Simulation summary

InSbSe2Te [R3m, no. 160]; PET-OMAD-S+D3(BJ) (machine-learned potential); bulk modulus: 53 GPa
Nb3Ru2Al3 [Pmm2]; PET-OMat-S (machine-learned potential); bulk modulus: 172 GPa
ScGa3Al2N6 [Cm, no. 8]; PET-OMAD-S (machine-learned potential); bulk modulus: 176 GPa
MnGaSe2I [P2/m, no. 10]; MACE-MPA-0 (machine-learned potential) (remark: not the ground state); bulk modulus: 34 GPa
Ba2SrHf3O9 [P4/mmm, no. 123]; PBE; bulk modulus: 156 GPa
Sc5YN6 [C2/m, no. 12]; PBEsol; bulk modulus: 203 GPa
SnOS [P213]; PBE; bulk modulus: 93 GPa
ZnBi2O6 [P42/mnm]; SevenNet-l3i5 (machine-learned potential); bulk modulus: 112 GPa
indium monosulfide [C2/m, no. 12]; PET-OMAD-S+D3(BJ) (machine-learned potential); bulk modulus: 57 GPa
GaAl2As3 [I-4m2]; PET-MAD-S 1.6 (machine-learned potential); bulk modulus: 67 GPa
simple cubic Bi [Pm-3m]; PBEsol; bulk modulus: 53 GPa [experiment: Bi (R-3m): bulk modulus = 31.5 GPa (298 K, isothermal)]
rock-salt LiCl [Fm-3m]; PBE; bulk modulus: 32 GPa [experiment: bulk modulus = 31.53 GPa (rock salt, single crystal, from stiffness constants)]
Cd3Hg3S5Se [Cm, no. 8]; Stillinger-Weber (force field); bulk modulus: 62 GPa
NbMoGe2Si2 [F222, no. 22]; PET-OMat-S (machine-learned potential); bulk modulus: 169 GPa
InGaPAs [Pmm2, no. 25]; PBEsol; bulk modulus: 68 GPa
NaBiSSe [R3m, no. 160]; PBE; bulk modulus: 37 GPa
Al3P2As [Imm2]; r²SCAN; bulk modulus: 85 GPa
Ga3LuO6 [Cm, no. 8]; MACE-MPA-0 (machine-learned potential); bulk modulus: 134 GPa
titanium [Fm-3m, no. 225]; LDA; bulk modulus: 122 GPa [experiment: Ti (α (hcp), P63/mmc): bulk modulus = 108.4 GPa (293 K)]
Zr2CB [P4/mmm, no. 123]; PBEsol; bulk modulus: 200 GPa
wurtzite magnesium telluride; revPBE; bulk modulus: 32 GPa
caesium arsenide [Fm-3m, no. 225], under an applied pressure of 2 GPa; LDA; bulk modulus: 28 GPa
Al2SeS [P-3m1]; PBE+D3(BJ); bulk modulus: 33 GPa
Sc4InN5 [R-3m, no. 166]; SevenNet-l3i5+D3(BJ) (machine-learned potential); bulk modulus: 199 GPa
Hf2SiGeO8 [P2/m, no. 10]; PBEsol; bulk modulus: 241 GPa
wurtzite aluminium phosphide; PBE; bulk modulus: 83 GPa [experiment: AlP (F-43m): bulk modulus = 95 GPa]
B1 indium(III) nitride, lattice fixed to that of ScN; PBEsol; bulk modulus: 305 GPa [experiment: unstrained InN (Fm-3m): bulk modulus = 170 GPa]
MgZnCl4 [P2/m]; SevenNet-0+D3(BJ) (machine-learned potential); bulk modulus: 22 GPa
MoRuSi [F-43m, no. 216]; PET-OMat-S (machine-learned potential); bulk modulus: 216 GPa
VWC2 [Pmm2, no. 25]; PET-MAD-S 1.6 (machine-learned potential); bulk modulus: 274 GPa
Mg2Ni [I4/mcm, no. 140]; MACE-MPA-0 (machine-learned potential); bulk modulus: 59 GPa
L10 PdPt [P4/mmm, no. 123]; SevenNet-0 (machine-learned potential); bulk modulus: 185 GPa